Simulation summary

- Ba4SiGeO8 in No. 31, at 16 gigapascals: rigid-ion Morse (force field) wavenumber of the lowest-lying optical phonon at the Brillouin zone centre (negative if imaginary) -69.21 cm^-1
- CsCl-type CdLa in No. 221: HSE06 computed energy band gap 0.00 eV
- Cu3Ni2Zr in No. 191: PBEsol density of electronic states g(E) within roughly 0.2 eV on either side of the Fermi level 0.542 states/eV per atom, G_VRH 76.95 GPa, VRH Young's modulus 201.5 GPa, C11 294.4 GPa, C12 129.6 GPa, C13 108.7 GPa
- BiTeBr (bismuth telluride bromide) in No. 11: HSE06+D3 wavenumber of the lowest-lying optical phonon at the Brillouin zone centre (negative if imaginary) 31.34 cm^-1
- GaAl3C2O2 in No. 42, ε_[010] = -0.8%, uniaxial: r²SCAN+SOC energy relative to the unstrained structure 0.544 meV atom⁻¹, uniaxial stress (tension positive) -1.916 GPa
- rhombohedral antimony in No. 166, +1.5% (10-10) biaxial strain: HSE06 (remark: without LO-TO splitting) highest Γ-point phonon frequency 168 cm^-1; vs experiment: unstrained Sb (rhombohedral beta-antimony, R-3m): highest zone-centre phonon 150.1 cm⁻¹ (Raman microscopy)
- Mg2BaO3 in No. 71, -0.75% (010) biaxial strain: HSE06 computed energy band gap 4.73 eV
- ordered Mg0.5Zn0.5I in No. 194, lattice fixed to that of MgHgI2: r2SCAN (remark: without LO-TO splitting) highest Γ-point phonon frequency 291 cm^-1
- Ga2CO in No. 115: HSE06 computed energy band gap 1.72 eV
- graphite (C) in P63/mmc, -1% uniaxial strain along [1-100]: r²SCAN+rVV10 average strain perpendicular to the loading direction 0.040 %
- AlP (aluminium phosphide) in No. 136, ε_biax = +1.5% in the (100) plane, all other strains zero: HSE06 computed energy band gap 2.49 eV; vs experiment: unstrained AlP (F-43m): band gap 2.42 eV (298 K)
- AuNa4I2Cl in No. 10: r²SCAN+D3(BJ)-ATM+SOC electron band mass 0.38 m_e
- CaBaGe2O6 in No. 225: MACE-MPA-0 (machine-learned potential) (remark: without LO-TO splitting) highest Γ-point phonon frequency 685 cm^-1
- CaCsCO3F in No. 187: PBEsol atomic volume 15.9 Å³ per atom; vs experiment: CaCsCO3F (P-62m): volume 16.19 Å³/atom (293 K, diffraction)
- BiLi2Rb4Sb in No. 38, ε_[001] = -3%, uniaxial: HSE06 atomic volume 40.2 Å³ per atom
- SnPt2SSe5 in P3m1: r²SCAN+rVV10 cell length a 3.724 Å, c-axis lattice parameter 16.81 Å, density 7.694 g/cm3, average nearest-neighbor distance 2.554 Å
- Bi2Ni in No. 12, at 1.5 gigapascals: r2SCAN (remark: without LO-TO splitting) highest Γ-point phonon frequency 215 cm^-1
- WMoPt2 in P4/mmm: PET-OMAD-S (machine-learned potential) enthalpy of formation -0.26 eV per atom
- GaY2Lu3N6 in No. 187: r2SCAN (remark: without LO-TO splitting) highest Γ-point phonon frequency 759 cm^-1
- CrK2H5 in No. 123: optB86b-vdW magnetic moment per atom 0.00 μ_B/atom
- CrBaF6 in No. 166, ε_biax = +1% in the (0001) plane, all other strains zero: r2SCAN average nearest-neighbor distance 1.952 Å, shortest Cr–neighbor distance in the first coordination shell 1.829 Å, d_max from Cr to its first coordination shell 1.829 Å
- PtMnZr in No. 129: AM05 (remark: not the ground state) enthalpy of formation -0.32 eV per atom
- ZnLaSi in No. 109: r²SCAN+SOC enthalpy of formation -0.71 eV per atom
- SiPtO4 in I41md: r2SCAN atomic volume 9.4 Å³ per atom
- Cu2MgSrSi2 in No. 164: PET-OMAD-S (machine-learned potential) enthalpy of formation -0.32 eV per atom
- InPbCsCl6 in No. 149: HSE06 computed lowest direct bandgap 4.820 eV
- AlAg8 in No. 139: r²SCAN+SOC enthalpy of formation -0.02 eV per atom
- Hf2TiSSe5 in Cm, at 6 GPa: r²SCAN+D3(BJ) cell length a 12.96 Å, b lattice parameter 3.576 Å, c-axis lattice parameter 8.409 Å, density 7.308 g/cm3, average nearest-neighbor distance 2.535 Å, shortest Se–neighbor distance in the first coordination shell 2.521 Å
- Au2AgAl in Cmmm: PBEsol density 13.36 g/cm3, average nearest-neighbor distance 2.796 Å, cell length a 5.826 Å, c-axis lattice parameter 3.133 Å, mean Al-site bond distance (CN = 12) 2.872 Å
- GaAlMgO4 in No. 74: MACE-MPA-0+D3(BJ) (machine-learned potential) atomic volume 10.0 Å³ per atom
- AlN (aluminum nitride) in No. 216, ε_[111] = +1.5%, uniaxial: QSGW computed energy band gap 5.68 eV; vs experiment: unstrained AlN (zincblende, F-43m): band gap 5.34 eV
- RuFe5 in No. 12: optB86b-vdW magnetic moment per atom 2.08 μ_B/atom